According to PBE, HfSn₃O₈ (space group P-42m, #111) has a volume of 11.7 Å³/atom.
According to PBE, Hf₃Ta₉In₁₀ (space group C2/m, #12) has a mean distance from Ta to its 11 nearest neighbours of 3.025 Å and a mean distance from Hf to its 11 nearest neighbours of 3.051 Å.
According to SevenNet-0 (machine-learned potential), neutral antisite germanium on the tin sublattice (4-fold site) in ordered Ge₀.₅Sn₂.₅N₄ (space group F-43m, #216) (28-atom simulation cell, with respect to the elemental phases) has a formation energy of 0.00 eV.
According to LDA, the (0001) surface plane of 4H-Ge (film thickness: 13.4 Å, termination: H) has a theoretical band gap of 0.42 eV.
According to PBEsol, a slab model of the (001) surface of ordered Zr₀.₅Ti₀.₅O₂ (~8 Å thick ({001} of the parent tetragonal lattice), outermost O replaced by Se) has an electron affinity of 5.21 eV.
According to PBEsol, a neutral gallium monovacancy in Mg₂Ni₃Ga (space group R-3m, #166) (supercell of 24 atoms) has a mean outward shift of the defect site's first shell of neighbours of -0.021 Å and a largest shift of a host atom of 0.067 Å.
According to PBE, TiVGeSi₃ (space group C2, #5) has a lattice constant a of 4.766 Å, a lattice constant b of 8.248 Å, a lattice constant c of 4.887 Å, a density of 5.057 g/cm³, a mean distance to the nearest neighbour of 2.531 Å and a β of the conventional cell of 119.0 °.
According to LDA, a 2D sheet of GeSSe (space group P3m1, #156) (1 layer thick) has a cleavage energy of 0.21 J/m2.
According to r²SCAN0, ordered Ga₀.₁₂₅Al₀.₈₇₅As (space group P-4m2, #115) has a theoretical widest gap near the Fermi level of 2.985 eV and a theoretical gap between filled and empty levels of 2.985 eV.
At the revTPSS level, neutral antisite gallium on the lanthanum sublattice in LaYAlGaO₆ (space group R3, #146) (40-atom simulation cell, with respect to the elemental phases) (remark: doubtful: it includes the strain energy of another functional's geometry) shows a formation energy of 6.37 eV.
At the optB88-vdW level, neutral interstitial tellurium in 2H-MoTe₂ (24-atom cell, Te-rich growth conditions) (remark: doubtful: it includes the strain energy of another functional's geometry) shows a formation energy of 2.91 eV.
At the RPBE level, the (100) surface of MoGeSi (space group Cmmm) (9.3 Å film) shows a theoretical band gap of 0.00 eV.
At the PBE level, the (100) surface of CoB (space group Pnma) (5.1 Å film) shows a work function of 4.35 eV.
According to PET-OMat-S (machine-learned potential), a neutral lithium interstitial defect in Al₆N₅P (space group P3m1, #156) (36-atom simulation cell, with respect to the elemental phases) has a formation energy of 1.02 eV.
According to HSEsol, a neutral gallium monovacancy in ordered Al₀.₇₅Ga₀.₂₅N (space group Pm-3m, #221) (supercell of 32 atoms) has a theoretical widest gap near the Fermi level of 4.380 eV and a theoretical gap between filled and empty levels of 0.000 eV. When Al0.75Ga0.25N (alloy, wurtzite, P63mc) is measured, the band gap is 5.25 eV (film, 300 K, deep-UV photoluminescence).
According to PBEsol, the (100) surface of Si3GeSn2 (space group Imm2) (8.2 Å film, hydrogen-capped) has an electron affinity of 3.63 eV.
At the r²SCAN+rVV10 level, the (11-20) surface of La3YO6 (space group P3m1) (3.8 Å film) shows an ionization energy of 4.36 eV.
According to PBE+D3(BJ), P substituting for Se (site 1 of 4) in SnPtS2Se2 (space group P3m1) (1 in 12) (remark: doubtful) has a substitution energy of 0.63 eV.
At the PBE+D3(BJ) level, a 2D sheet of ordered In₀.₅Ga₀.₅S (space group P-3m1, #164) (3 ML) shows a mean distance to the nearest neighbour of 2.442 Å, a height between the outermost atoms of 20.82 Å and a mean spacing of the layers of 7.937 Å.
At the r2SCAN level, a slab model of the (010) surface of PtNiGeSi (thickness t ≈ 12 Å) shows a density of states at the Fermi level of 0.441 states/eV per atom.
At the PBEsol level, the (111) surface of La2MnGa6 (space group Fm-3m) (5.1 Å film) shows a density of states within about 0.2 eV of the Fermi level of 0.691 states/eV per atom, a spin polarisation near the Fermi level of -13.31 % and a largest spin moment on one atom of 2.300 μB.
At the LDA level, the (100) surface plane of Bi₂O₂Te (space group I4/mmm, #139) (film thickness 7.9 Å) shows a mean distance to the nearest neighbour of 2.340 Å, a distance between the film's outermost nuclei of 5.904 Å and a shortest distance between two atoms of 2.086 Å.
According to PBEsol, TiSiC2 (space group R3m) has a mean electronic relative permittivity of 13.29 and a long-wavelength refractive index (mean over directions) of 3.645.
According to PBE, the (100) surface plane of beta-NaFeO2-type ZnGeN₂ (film thickness 11.0 Å) has a mean distance to the nearest neighbour of 1.868 Å, a distance between the film's outermost nuclei of 9.454 Å and a shortest distance between two atoms of 1.767 Å.